Simulation summary

[RPBE] Heusler MnRu2Si in Fm-3m, +1.5% biaxial strain in the (001) plane: magnetic moment per atom = 0.75 Bohr magnetons per atom
[MACE-MPA-0 (machine-learned potential)] FeB-type BTi, under +2.25% shear between [001] and [010]: energy relative to the unstrained structure = 2.606 meV per atom, τ = 3.552 GPa
[BLYP] LiMgP (lithium magnesium phosphide) in #129 (remark: without LO-TO splitting): highest phonon wavenumber at q = 0 (without LO–TO splitting) = 378 cm-1
[PBEsol] CsCl-type RuSi: density of states within about 0.2 eV of the Fermi energy = 0.116 states/eV per atom
[PBEsol] CuZnH3 (copper zinc hydride) in #221, at p = 6 GPa: volume per atom = 7.7 Å³ per atom
[MACE-MPA-0 (machine-learned potential)] In7P3Sb4 in #44: volume per atom = 31.7 Å³ per atom
[GLLB-SC] ordered Ga0.5Al0.5N in #156, +2.4% (0001) biaxial strain: direction-averaged hole mass m_h (harmonic mean) = 0.556 m0
[r²SCAN] CrO in P42/mmc, +1.6% biaxial strain in the (001) plane, other dimensions held: magnetic moment per atom = 0.00 Bohr magnetons per atom
[PBEsol] Ag2CuSn in Pm, +2.4% biaxial strain in the (001) plane (remark: doubtful): energy relative to the unstrained structure = 5.792 meV per atom
[LDA] B4NP3 in #215: formation energy from the elements = -0.42 eV/atom
[LDA] AlBN2 in P-6m2: volume per atom = 11.9 Å³ per atom
[MACE-MPA-0 (machine-learned potential)] ordered Mg0.25Zn0.75O in #6, at p = 8 GPa: volume per atom = 11.7 Å³ per atom
[MACE-MPA-0 (machine-learned potential)] spinel Cr2NiO4 in #227, +3% (001) biaxial strain: energy relative to the unstrained structure = 16.96 meV per atom, mean in-plane stress (negative in compression) = 8.473 GPa
[PBE] Pt2Si3 (platinum silicide) in #194: density of states within about 0.2 eV of the Fermi energy = 0.309 states/eV per atom
[PET-OMat-S (machine-learned potential)] MoP (molybdenum phosphide) in #109, in the TaP lattice: K_0 = 136 GPa [experiment: MoP (WC-type hexagonal, P-6m2): bulk modulus = 213 GPa (powder, 300 K, high-pressure synchrotron XRD)]
[PBE+D3(BJ)] Se in #152, under +1.2% shear between [0001] and [11-20]: energy relative to the unstrained structure = 0.438 meV per atom, τ = 0.448 GPa